Computed values

Task: estimate the PBEsol+DMFT result for the (1 1 0) face of NbMnCoGa (F-43m) (t_film = 4.2 Å).
Answer: long-time d-shell moment in the paramagnet (maximum over sites) 2.000 μB, largest instantaneous d-shell magnetic moment 2.679 μB and mass enhancement m*/m 3.271

Experiment gives MoI3 (Pmmn) a = 12.318, b = 6.409, c = 7.118 Å (orthorhombic, dimerized chains, single crystal, 295 K, single-crystal x-ray diffraction, on the paper's own axes).
Q: What does r2SCAN+rVV10 give for MoI3 (molybdenum triiodide) (Pmmn)?
A: The lattice parameter along the a axis is 6.522 Å, the lattice constant b is 12.36 Å and the unit-cell edge length c is 7.136 Å.